Calculated properties

We ran LAK on Sr2ZrNbO6 (P4/mmm) (at 8 GPa) and found that its electronic density of states near the Fermi level (within about 0.2 eV) is 0.226 states/eV per atom.

We ran r2SCAN on Hf3Ti2WN6 (Pm) (remark: doubtful: it includes the strain energy of another functional's geometry) and found that its enthalpy of formation is -1.64 eV/atom.

When NaLiTa2O6 (Pmm2) is calculated with SevenNet-0 (machine-learned potential), the Voigt–Reuss–Hill shear modulus is 71.50 GPa and the E_Hill is 185.7 GPa.

We ran PBEsol on In4SbAlN6 (P3m1) and found that its enthalpy of formation is -0.01 eV/atom.

When TeMoO6 (P4/mbm) (at a pressure of 15 GPa) is calculated with GLLB-SC (remark: doubtful), the directional harmonic mean hole mass ⟨1/mh*⟩⁻¹ is 2.167 mₑ.

When LaYO3 (P3m1) (-1.5% biaxial strain in the (10-10) plane) is calculated with PBE, the strain energy is 1.904 meV atom⁻¹ and the average in-plane normal stress (+ tensile, − compressive) is -1.329 GPa.

When YAl2GaN4 (Cmmm) (+3% biaxial strain in the (010) plane) is calculated with PBE, the strain energy is 11.11 meV atom⁻¹ and the average in-plane normal stress (+ tensile, − compressive) is 5.373 GPa.

When CdAlTlTe4 (I-4) is calculated with PBE, the cell volume per atom is 35.4 A^3/atom.

We ran PBE+U on Sr3Eu2Rh14B10 (Fmmm) and found that its enthalpy of formation is -0.56 eV/atom.

When TaW (Cmmm) (+1.2% biaxial strain in the (001) plane) is calculated with rev-vdW-DF2, the wavenumber of the lowest-lying optical phonon at the Brillouin zone centre (negative if imaginary) is 140.8 cm-1.

When RhCo (R-3m) (+1.6% uniaxial strain along [0001], other dimensions held) is calculated with PBEsol (remark: doubtful), the strain energy is 3.769 meV atom⁻¹.

We ran PBE0@PBE on SrHfO3 (Cmcm) and found that its calculated energy gap is 6.52 eV. In the lab, SrHfO3 (cubic perovskite, Pm-3m) shows a band gap of 6.1 eV.

When NiFe (Pm-3m) is calculated with PBE, the cell volume per atom is 11.7 A^3/atom. In the lab, NiFe (P4/mmm) shows a volume of 11.49 Å³/atom (diffraction).

When InAlAsSb (Pmm2) is calculated with PET-OMAD-S (machine-learned potential), the Voigt–Reuss–Hill shear modulus is 24.80 GPa and the E_Hill is 64.17 GPa.

When Ga3AlP4 (Amm2) is calculated with rSCAN (remark: doubtful), the me* is 0.46 mₑ.

When CuCdAlO3 (P3m1) is calculated with PBEsol, the enthalpy of formation is -1.49 eV/atom.